crystal	space group	system	measured	functional	remark	result
HgZnSSe	P3m1, #156	(11-20)-oriented surface, 4.1 Å thick film	-	HSE06@PBE	-	theoretical lowest direct bandgap 3.028 eV
beta-lithium gallium oxide	-	-	-	r2SCAN+rVV10	doubtful: it includes the strain energy of another functional's geometry	formation energy per atom -2.3 eV/atom
face-centered cubic gold	-	(111)-oriented surface, 21.6 Å thick film	work function = 5.31 eV (fcc, (111) face)	GGA-PBE	-	work function φ 5.2 eV
Sn2Si2CGe3	Pmm2	-	-	DFT-LDA	-	density of electronic states g(E) within roughly 0.4 eV on either side of the Fermi level 0.137 states/eV per atom
Al5GaSb6	Cm, #8	(010)-oriented surface, 19.8 Å thick film	-	HSE06@PBE	-	ionization energy 5.0 eV
Hf3MoN4	Pmn21, #31	Nb_Hf defect (site 1 of 3), Nb doping level: 8.33%	-	GGA-PBEsol	-	density of electronic states g(E) within roughly 0.4 eV on either side of the Fermi level 0.366 states/eV per atom
HfZr2N3	P-3m1, #164	-	-	DFT-LDA	-	density of electronic states g(E) within roughly 0.2 eV on either side of the Fermi level 0.304 states/eV per atom
cubic BZO	-	-	volume = 14.73 Å³/atom (diffraction)	GGA-PBE	-	volume 15 Å³ per atom
HfMoN2	P-6m2	(11-20) surface, 8.9 Å film	-	PET-OMat-S (machine-learned potential)	-	surface energy σ 1.8 J/m^2
TiSe2	-	sheet	-	GFN1-xTB (tight binding)	doubtful: so small a gap may close between the k-points	theoretical band-gap energy 0.0 eV
BiSbSe2Te	-	S substituting for Se (next to 1 Bi and 2 Sb) in a sheet, 1 in 8	-	DFT-LDA	doubtful	ionization energy 5.7 eV
L12 Pt3Zn	-	(111)-oriented surface, 8.9 Å thick film	-	DFT-LDA	-	mean NN distance 2.683 Å; film thickness (nucleus to nucleus) 6.752 Å; closest atom–atom distance 2.673 Å
KNaH2S2	Pm, #6	neutral V_H defect (site 2 of 2), 36-atom supercell	-	GGA-PBE	-	total spin moment ms of the cell 1 μB; maximum local spin moment 0.601 μB
B1 indium(III) nitride	-	-	InN (P63mc): volume = 15.39 Å³/atom (diffraction)	GGA-PBE	-	volume 13 Å³ per atom
In4AsSbP2	Amm2, #38	-	-	PET-OMat-S+D3(BJ) (machine-learned potential)	-	volume 29 Å³ per atom
Si2CGe	P3m1, #156	B_C defect (site 3 of 4), 1 of 12 replaced	-	r²SCAN	-	substitutional energy -1.1 eV
Ca6Ge2SO	Fm-3m, #225	-	-	HSEsol	-	theoretical band-gap energy 0.6 eV
SrSnN2	P4/nmm, #129	(100)-oriented surface, 4.0 Å thick film	-	SevenNet-0+D3(BJ) (machine-learned potential)	-	surface energy σ 0.9 J/m^2
Nb2O5	Pmmn	(010) surface, 6.4 Å film	-	PW91	doubtful: it includes the strain energy of another functional's geometry	surface energy σ 0.6 J/m^2
ZrTi3O8	C222, #21	neutral V_O defect (site 1 of 3), 36-atom supercell	-	optB88-vdW	doubtful: the moment doesn't fit the electron count, so bands are partly filled on this k-mesh	total spin moment ms of the cell 1.332 μB; maximum local spin moment 0.151 μB
TaPbS2	P63/mmc, #194	neutral Ta_Pb defect, 32-atom supercell	-	GGA-PBE	-	density of electronic states g(E) within roughly 0.4 eV on either side of the Fermi level 0.444 states/eV per atom
Ba2CaPbO	P4/mmm, #123	-	-	PW91	doubtful: it includes the strain energy of another functional's geometry	formation energy per atom -1.4 eV/atom
NaCl-type lithium hydride	-	(110)-oriented surface, 9.8 Å thick film	-	GGA-PBE	-	ionization energy 4.3 eV
SbAs	R3m	-	SbAs (allemontite, R-3m): density = 6 g/cm³	DFT-LDA	-	ρ 6.626 g/cm^3; mean NN distance 2.726 Å; average distance from Sb to its 6 nearest neighbors 2.924 Å; average distance from As to its 6 nearest neighbors 2.924 Å